Within DFT-PBEsol, tetragonal CrCo₂ (space group I4/mmm) is found to have an energy of formation of 0.06 eV per atom.
Within DFT-PBEsol, ZnAl2O4 spinel (space group Fd-3m) is found to have an energy of formation of -2.70 eV per atom. Experimentally, it has a formation enthalpy of -2067 kJ/mol (cubic).
Within DFT-r2SCAN, hexagonal CsCdBr₃ (space group P6₃/mmc) is found to have an energy of formation of -1.60 eV per atom. Experiment gives CsCdBr3 (P63/mmc) a formation enthalpy of -743 kJ/mol (powder, 298.1 K, solution calorimetry).
monoclinic LiBi₇SbInTe₁₄ (space group Pm) was studied in PBE+D3(BJ), where its energy of formation equals -0.27 eV per atom.